crystal; symmetry; case; functional; result; observed
perovskite HfSrS3; Pnma; -; r²SCAN+rVV10; enthalpy of formation -2.11 eV atom⁻¹; -
Rb3MgScHfO6; P-6c2; -; r²SCAN+rVV10; "crystal density 5.77 g/cm^3; formation energy with respect to competing phases 49 meV per atom; E_coh 5.52 eV atom⁻¹"; -
orthorhombic Th2LuGeSi4; Amm2; -; hybrid DFT (HSE06); enthalpy of formation -0.65 eV atom⁻¹; -
double perovskite OsLa2NaO6; -; -; DFT (r2SCAN); volume per atom 13.5 Å³ per atom; volume = 13.38 Å³/atom (294 K, diffraction)
tetragonal AcBa2SF5; P4/nmm; -; DFT (r2SCAN); "shear modulus of elasticity 32 GPa; modulus of elasticity 83 GPa"; -
CdGeN2; Pna21; -; DFT (r2SCAN); calculated electronic band gap 1.42 eV; -
cubic PtTi3; Pm-3n; (111) face; DFT (r2SCAN); work function Φ 3.59 eV; -
trigonal Al2Ru2CoTi; P3m1; -; DFT (r2SCAN); enthalpy of formation -0.73 eV atom⁻¹; -